1. BiGaHf2Ni2 (P-4m2, tetragonal), no spin: r2SCAN shear modulus G 78 GPa, tensile modulus 197 GPa
2. LiO3Sb (Pnma, orthorhombic): r2SCAN volume 10 Å^3/atom; vs experiment: LiO3Sb (Pnna): volume 10.78 Å³/atom (diffraction)
3. CPbSc2 MAX phase: r2SCAN+rVV10 E_f -0.8 eV atom⁻¹
4. C3NTi4 (Pm-3m, cubic): PBEsol phonon-limited resistivity along the most conductive direction at 300 K 14.57 μΩ-cm, electrical resistivity anisotropy ratio (max/min) 1.00, ρ_ph(77 K) from Ziman's resistivity formula 0.61 μΩ-cm, phonon-limited (1/ρ)(dρ/dT) at T = 300 K 0.53 % per K, electron mean free time in the Drude model at 300 K 15.0 fs, PBEsol plasma energy 4.73 eV
5. Cu3Sb4Y3 (I-43d, cubic): a learned potential, quasi-harmonic to first order, on a structure that the potential relaxed and DFT didn't thermal expansion coefficient along the c axis at 300 K from a machine-learned potential 12.7 10⁻⁶/K
6. Ir5Zn2B2As (P4/mbm): a learned potential, at 300 K with vibrations, on a structure that the potential relaxed and DFT didn't finite-temperature volume V at 300 K (MLIP, vibrations included) 12.80 Å^3/atom
7. KNb2S4 (P-6m2, hexagonal): r2SCAN+rVV10 (remark: only rough, in a semimetal) plasma frequency anisotropy ω_p,mid/ω_p,max along the principal axes 1
8. B2SSc2 (P-6m2, hexagonal): a learned potential, on a structure that the potential relaxed and DFT didn't V_MLIP (MLIP-relaxed geometry, not DFT-relaxed) 12.70 Å^3/atom, ΔE_f with both energy and relaxation from an ML potential instead of DFT -1.303 eV atom⁻¹, energy relative to competing phases from a machine-learning potential, on a geometry optimized with the potential but not with DFT 67 meV/atom
9. Cu2SiTe4Zn (Pm, monoclinic): r2SCAN+rVV10 theoretical density 5.77 g/cc, cohesive energy 3.25 eV atom⁻¹, density of states at the Fermi level 0.169 per eV per atom; vs experiment: Cu2SiTe4Zn (stannite, I-42m): density 5.77 g/cm³ (300 K, X-ray)
10. F6MgPd (R-3, rhombohedral): HSE06 computed min. direct gap 4.22 eV
11. AlInSe2 (I4/mcm, tetragonal): HSE06 computed E_gap 0.2 eV
12. CoCsO6Ti2 (C2/m, monoclinic): r2SCAN+rVV10 magnetic moment per atom 0.0 μ_B/atom